1. Ag2MgSiO4 (space group I-4, No. 82), at 6 GPa: HSE06 V/N 12.4 Å3/atom
2. L12 Fe3Ga (space group Pm-3m), +1% uniaxial strain along [110]: r2SCAN V/N 12.1 Å3/atom; vs experiment: unstrained Fe3Ga (Pm-3m): volume = 12.45 Å³/atom (diffraction)
3. CuNCO (space group P21/m): rev-vdW-DF2 (remark: doubtful: it relaxed to a cell whose proportions differ from the given one's by over 8%) V/N 13.7 Å3/atom
4. O (space group Cmcm): HSE06+D3 V/N 12.3 Å3/atom
5. Ni6CuAgGa4 (space group I4/mmm, No. 139), +2% biaxial strain in the (100) plane: PET-MAD-S 1.6 (machine-learned potential) V/N 12.4 Å3/atom
6. Ag5Pd3 (space group P2/m): MACE-MPA-0 (machine-learned potential) V/N 16.9 Å3/atom
7. Hf8Co3Cu (space group C222, No. 21): r2SCAN V/N 17.9 Å3/atom
8. Zr3ScS4 (space group Pm-3m, No. 221): optPBE-vdW V/N 18.1 Å3/atom
9. AuPd4In (space group Cmmm): PBEsol V/N 15.7 Å3/atom
10. Hf2MoSiC4 (space group P3m1, No. 156): PBEsol V/N 13.5 Å3/atom
11. Y6C2N (space group C2/m, No. 12): PET-OMat-S (machine-learned potential) V/N 22.2 Å3/atom
12. Nd2InNO3 (space group I4mm, No. 107): PBEsol V/N 14.6 Å3/atom
13. MnCoNbSi2 (space group I-4m2, No. 119): LDA (remark: not the ground state; doubtful) V/N 12.6 Å3/atom
14. CeAgCd2 (space group Pm-3m, No. 221): SevenNet-0 (machine-learned potential) V/N 23.7 Å3/atom
15. Sc4IrCu3 (space group I4/mmm, No. 139), I4/mmm order with 50% unlike pairs: r²SCAN+rVV10 V/N 16.7 Å3/atom
16. AlNb2Mo (space group P4/mmm, No. 123): PBEsol V/N 16.5 Å3/atom
17. Ni3ZnO7 (space group R-3), +2% biaxial strain in the (0001) plane: r2SCAN V/N 10.2 Å3/atom
18. Ta2NbMo3 (space group I4/mmm, No. 139): PBEsol V/N 16.3 Å3/atom
19. CuC2N3 (space group Pnma, No. 62), +1% biaxial strain in the (001) plane: HSE06 (remark: doubtful: it relaxed to a cell whose proportions differ from the given one's by over 8%) V/N 17.9 Å3/atom
20. TaNb2Cr2N5 (space group Imm2, No. 44), at 10 GPa: r2SCAN V/N 9.8 Å3/atom
21. PbTe (space group P63/mmc), started as wurtzite: PET-MAD-S 1.6 (machine-learned potential) V/N 43.3 Å3/atom; vs experiment: PbTe (Fm-3m): volume = 33.61 Å³/atom (298 K, diffraction)
22. Cs2CrClBr5 (space group I4mm, No. 107): PET-OMat-S (machine-learned potential) V/N 35.9 Å3/atom
23. Sr2CoPd3Ge4 (space group P-4m2, No. 115): r2SCAN V/N 19.4 Å3/atom
24. TlNiAlF6 (space group P312, No. 149): optB88-vdW V/N 15.4 Å3/atom
25. Ca2CoNi3 (space group C2/m, No. 12): PBEsol V/N 14.7 Å3/atom
26. Rb2ScAlF4Cl4 (space group I4/mmm, No. 139): HSE06 V/N 21.3 Å3/atom
27. RbMnBi (space group P4/nmm): PBEsol (remark: not the ground state) V/N 32.7 Å3/atom
28. TaVAl6 (space group Cmmm, No. 65): PBEsol V/N 15.1 Å3/atom
29. NaRhS2 (space group P-3m1): r²SCAN-L V/N 17.8 Å3/atom
30. LaYO3 (space group R-3, No. 148), +1.5% biaxial strain in the (11-20) plane: PBEsol V/N 15.9 Å3/atom
31. Sn2HfSiO6 (space group R3, No. 146): rev-vdW-DF2 V/N 15.5 Å3/atom
32. CoPtPdNi5 (space group P4/mmm, No. 123), +0.5% uniaxial strain along [110]: PBEsol V/N 11.6 Å3/atom